Simulation summary

Tl2PbBeCl6 in R3 by HSE06 → calculated least direct gap 4.75 eV, calculated band gap with spin-orbit coupling 4.46 eV, calculated least direct gap with spin-orbit coupling 4.47 eV
YAs3O9 in Cc by HSE06 → calculated least direct gap 5.56 eV, calculated band gap with spin-orbit coupling 5.46 eV
Tl2PbSiTe4 in I-42m by HSE06 → calculated least direct gap 1.18 eV, calculated band gap with spin-orbit coupling 0.53 eV, calculated least direct gap with spin-orbit coupling 0.67 eV
Co3Cs4F10 in No. 2 by HSE06 → calculated least direct gap 4.84 eV
ScTl2IO8 in No. 65 by HSE06 → calculated least direct gap 2.02 eV, calculated band gap with spin-orbit coupling 1.67 eV, calculated least direct gap with spin-orbit coupling 2.02 eV
HgAgAsS3 in No. 9 by HSE06 → calculated least direct gap 2.24 eV, calculated band gap with spin-orbit coupling 2.09 eV, calculated least direct gap with spin-orbit coupling 2.24 eV [experiment: band gap = 1.9 eV (powder), optical gap = 1.9 eV (at an unstated temperature)]
ZnRbCl3 in No. 36 by HSE06 → calculated least direct gap 5.85 eV, calculated band gap with spin-orbit coupling 5.84 eV
Cu2InAlSe2S2 in C2 by HSE06 → calculated least direct gap 1.74 eV, calculated band gap with spin-orbit coupling 1.73 eV
CdCu2Rb2Cl6 in No. 12 by r2SCAN+rVV10 → calculated least direct gap 1.40 eV
Na3BrCl2 in No. 164 by HSE06 → calculated least direct gap 5.53 eV, calculated band gap with spin-orbit coupling 5.35 eV, calculated least direct gap with spin-orbit coupling 5.35 eV
CuBi3O6 in No. 10 by HSE06 → calculated least direct gap 1.59 eV, calculated band gap with spin-orbit coupling 1.44 eV, calculated least direct gap with spin-orbit coupling 1.55 eV
CoCu2GeSe4 in No. 31 by r2SCAN → calculated least direct gap 0.60 eV
PdEu2H4 in No. 62 by HSE06 → calculated least direct gap 1.86 eV
Na2CeTeO6 in R-3 by HSE06 → calculated least direct gap 3.83 eV, calculated band gap with spin-orbit coupling 3.66 eV, calculated least direct gap with spin-orbit coupling 3.77 eV
barium pyroborate in No. 71 by HSE06 → calculated least direct gap 4.55 eV, calculated band gap with spin-orbit coupling 4.55 eV
In2CdSe2S2 in No. 5 by HSE06 → calculated least direct gap 2.12 eV, calculated band gap with spin-orbit coupling 2.07 eV [experiment: In2CdSe2S2 (phase not stated): band gap = 1.95 eV (298 K)]
Cu2Rb4SbP in No. 38 by HSE06 → calculated least direct gap 1.78 eV, calculated band gap with spin-orbit coupling 1.76 eV, calculated least direct gap with spin-orbit coupling 1.77 eV
HfU2Na2S6 in No. 12 by HSE06 → calculated least direct gap 0.54 eV
AcSm2Cs3Se6 in No. 12 by HSE06 (remark: 4f levels left out) → calculated least direct gap 3.08 eV, calculated band gap with spin-orbit coupling 2.63 eV, calculated least direct gap with spin-orbit coupling 2.99 eV
Rb4PbO4 in P-1 by r2SCAN → calculated least direct gap 2.18 eV, calculated band gap with spin-orbit coupling 2.16 eV
Rb2KBiBr6 in P21/c by HSE06 → calculated least direct gap 4.48 eV, calculated band gap with spin-orbit coupling 3.34 eV, calculated least direct gap with spin-orbit coupling 3.41 eV
Tl2CdC2O6 in No. 166 by HSE06 → calculated least direct gap 4.81 eV, calculated band gap with spin-orbit coupling 4.42 eV, calculated least direct gap with spin-orbit coupling 4.67 eV
BiBaTeO6 in No. 149 by HSE06 → calculated least direct gap 2.07 eV
PuURb2O6 in No. 225 by r2SCAN → calculated least direct gap 1.12 eV, calculated band gap with spin-orbit coupling 0.76 eV